Computed values

Q: What does MS2 give for Ti2SiGe3 (P3m1) (on the lattice of Sn2SiGe3)?
A: The computed bandgap energy is 0.4 eV.

Task: estimate the hybrid DFT (HSE06) result for cubic Co7In (Fm-3m) (remark: doubtful: the cell isn't fully relaxed).
Answer: computed bandgap energy 0.0 eV

Q: What does HSEsol give for orthorhombic CdZn7Se2Te6 (Pmm2) (+1.6% biaxial strain in the (010) plane)?
A: The computed bandgap energy is 1.6 eV.

Task: estimate the DFT-PBEsol result for monoclinic Rb2MgZn2Se4 (C2/m).
Answer: computed bandgap energy 2.0 eV

Task: estimate the DFT (r2SCAN) result for CdO (P63mc) (remark: doubtful: the gap is so narrow that the bands may be crossed or inverted).
Answer: computed bandgap energy 0.1 eV
In the lab, CdO (Fm-3m) shows an optical gap of 2.29 eV (polycrystal, direct, Burstein-shifted, electron concentration 0.9 to 1.6e20 cm-3, photocurrent quantum yield spectra).

Task: estimate the HSE12s+SOC result for tetragonal Y4AgIn (P4/mmm).
Answer: computed bandgap energy 0.0 eV

Task: estimate the hybrid DFT (HSE06) result for orthorhombic copper germanium sulfide (Cmc2_1).
Answer: computed bandgap energy 1.5 eV
Experimentally, Cu2GeS3 (Cc) has a band gap of 1.59 eV (exciton photoluminescence).

Q: What does vdW-DF2 give for trigonal TiZr4S3Se7 (P3m1)?
A: The computed bandgap energy is 0.2 eV.